Simulation summary

| Formula | Space group | Case | measured | Theory | Mean atomic volume [A^3/atom] |
|---|---|---|---|---|---|
| ordered In0.5Ga0.5S | No. 156 | - | - | PET-OMat-S+D3(BJ) (machine-learned potential) | 23.8 |
| AlPdCuZr | No. 216 | - | - | DFT-PBEsol | 15.5 |
| RhLaAs | No. 109 | - | volume 21.84 Å³/atom (diffraction) | PET-OMat-S (machine-learned potential) | 22.3 |
| CaMg2BN3 | No. 194 | -0.5% biaxial strain in the (0001) plane | - | MACE-MPA-0 (machine-learned potential) | 14.4 |
| GaAu3Ca2 | No. 25 | - | - | PET-OMAD-S (machine-learned potential) | 21.5 |
| ordered Si2.5Ge1.5C | No. 8 | - | - | DFT-PBEsol | 15.9 |
| Hf2BaKO6 | No. 225 | - | - | DFT-HSE06 | 14.5 |
| GaAlTe3 | No. 11 | - | - | r²SCAN+D3(BJ) | 32.0 |
| LuPO4 | No. 125 | - | LuPO4 (I41/amd): volume 11.44 Å³/atom (298 K, diffraction) | MACE-MPA-0+D3(BJ) (machine-learned potential) | 10.4 |
| Ge2Sn | No. 44 | - | - | TM | 26.2 |
| half-Heusler YNiBi | F-43m | at 8 GPa | - | DFT-PBEsol | 20.2 |
| NbZr2TiN4 | Pmm2 | - | - | DFT-HSE06 | 10.9 |
| Ga3AlN4 | Cm | - | - | PET-OMat-S (machine-learned potential) | 12.2 |
| SbGa3P2As2 | P3m1 | at 4 GPa | - | PET-MAD-S 1.6 (machine-learned potential) | 22.5 |
| RhTi3 | No. 221 | - | - | HSE12 | 15.8 |
| ZnCaTe2 | No. 162 | - | - | DFT-PBEsol | 27.5 |